ordered PbS$_{0.8}$Se$_{0.2}$ [#139], at a pressure of 4.5 GPa; MACE-MPA-0 (machine-learned potential); volume 25.8 Å^3/atom
fluorite-type PtGa2 [Fm-3m]; DFT (PBE); volume 18.3 Å^3/atom; vs expt.: volume = 17.21 Å³/atom (diffraction)
Co2 Rh1 Ru1 [#123]; DFT (PBE); volume 12.3 Å^3/atom
C2 Hf1 Ta1 [#123], at a pressure of 5 GPa; r2SCAN meta-GGA; volume 11.5 Å^3/atom
Co1 Pt3 Si4 [#11], (010) plane strained biaxially by +1%; PET-OMAD-S (machine-learned potential); volume 14.1 Å^3/atom
Fe1 La2 Tl10 [#139]; DFT (PBE); volume 32.1 Å^3/atom
Ge1 O6 Zr2 [#21]; rigid-ion Morse (force field); volume 23.8 Å^3/atom
Sr2HfTiO6 [Pmm2], -1.5% biaxial strain in the (001) plane; MACE-MPA-0 (machine-learned potential); volume 13.2 Å^3/atom
FeNiB [Fmmm], +1.5% uniaxial strain along [001]; DFT (PBEsol); volume 8.6 Å^3/atom
WIrO4 [Pmmm]; MACE-MPA-0 (machine-learned potential) (remark: doubtful: it relaxed to a cell whose proportions differ from the given one's by over 8%); volume 11.7 Å^3/atom
half-Heusler IrMnSb; MACE-MPA-0 (machine-learned potential); volume 19.0 Å^3/atom
LaLuO3 [P21/m]; DFT (PBE); volume 14.6 Å^3/atom